tetragonal GaAl2As3 in No. 119, on the lattice of GaAl2P3 by DFT-PBEsol → computed lowest direct bandgap 1.417 eV
tetragonal AlBN2 in No. 115 by DFT-PBEsol → Hill-averaged shear modulus G_H 178.3 GPa, E_VRH 437.6 GPa, elastic stiffness coefficient c11 562.3 GPa, elastic stiffness coefficient c12 42.94 GPa, elastic stiffness coefficient c13 172.2 GPa
Ruddlesden-Popper Ba2SnO4 by WC (remark: doubtful) → hole eff. mass (directional harmonic avg.) 1.762 m₀
tetragonal ordered Ta0.5Nb0.5RuSb in No. 115 by PET-OMAD-S (machine-learned potential) → bulk elastic modulus 178 GPa
wurtzite AlN in No. 186, +1% biaxial strain in the (0001) plane by PET-MAD-S 1.6+D3(BJ) (machine-learned potential) → atomic volume 10 Å³/atom; vs measured: unstrained AlN (P63mc): volume 10.43 Å³/atom (diffraction)
rocksalt TaC in No. 225, +2.4% uniaxial strain along [001] by DFT-PBEsol → atomic volume 11 Å³/atom; vs measured: unstrained TaC (Fm-3m): volume 11.04 Å³/atom (diffraction)
hexagonal Li3P in P63/mmc, +2% biaxial strain in the (0001) plane by DFT-PBEsol → total energy per atom referenced to zero strain 3.691 meV/atom, avg. in-plane stress (+ = tension) 2.278 GPa
Heusler LuNi2Sn in No. 225 by DFT-PBEsol → D(E) averaged from about 0.2 eV below to about 0.2 eV above E_F 0.638 states/eV per atom, average electron speed at the Fermi level 3.986 10⁵ m/s, Hill-averaged shear modulus G_H 47.63 GPa, E_VRH 127.8 GPa, elastic stiffness coefficient c11 186.9 GPa, elastic stiffness coefficient c12 107.9 GPa